Computed values

Formula; Space group; Case; Functional; Remark; Result; expt.
OsMoB2; Pmc21; -; r²SCAN; -; formation energy from the elements -0.17 eV atom⁻¹; -
TiLaKO4; P4/nmm; -; r²SCAN; -; magnetization M 0.00 μB per atom; -
AlGe2VO8(010); Cmmm; -; HSE06, as a correction to r2SCAN+rVV10; -; "HSE06 ionisation potential (IP) 8.46 eV; depth of the HSE06 conduction band edge below the vacuum level at the most stable surface 6.19 eV"; -
CaTh4As6O24; P1; -; DD-RSH-CAM with spin-orbit coupling; -; computed E_g 8.29 eV; -
Al30MnGeO48; P1; -; r²SCAN; -; "modulus of rigidity (G) 155 GPa; E-modulus 385 GPa"; -
CdSb2O6; P42/mnm; -; r2SCAN+rVV10; -; formation energy from the elements -1.56 eV atom⁻¹; -
Zn3CoSe4; Pmc21; -; r²SCAN; -; "modulus of rigidity (G) 28 GPa; E-modulus 75 GPa"; -
RuCuSr2O6; P21/m; -; r²SCAN; -; magnetization M 0.00 μB per atom; -
Ga4Ni(001); I4/mmm; sites: 1; RPA, on RPBE's structures; relaxed again to a volume 8% larger than its try's; H adsorption energy (RPA) 0.14 eV; -
perovskite cesium calcium hydride(100); Pm-3m; -; r2SCAN+rVV10; -; E_surf 0.43 J/m2; -
Al5As3S3; I212121; -; r2SCAN+rVV10; -; magnetization M 0.00 μB per atom; -
tetragonal germania; -; -; r²SCAN; -; "ρ_calc 6.19 g/cm3; formation energy with respect to competing phases -471 meV per atom; cohesive energy E_c 4.97 eV atom⁻¹"; density = 6.239 g/cm³ (α, tetragonal, 293 K), cohesive energy = 340.9 kcal/mol (rutile)
WTaAlMgN4(010); Pmn21; -; r²SCAN; -; E_surf 2.48 J/m2; -
Al31ZnAs31Po(11-20); R3m; -; r²SCAN; -; E_surf 0.81 J/m2; -
radium nitrate (Ra(NO3)2); P-1; (010) face; r2SCAN+rVV10; perhaps lowered by a distortion; E_surf 0.29 J/m2; -
orthorhombic yttrium orthoaluminate; -; -; r²SCAN; -; "ε_inf 3.84; lowest optical phonon frequency at Γ 130 1/cm; highest Γ-point phonon frequency including LO–TO splitting 761 1/cm"; electronic permittivity = 3.625 (orthorhombic distorted perovskite (Pbnm), single crystal, along b, 300 K, spectroscopic ellipsometry)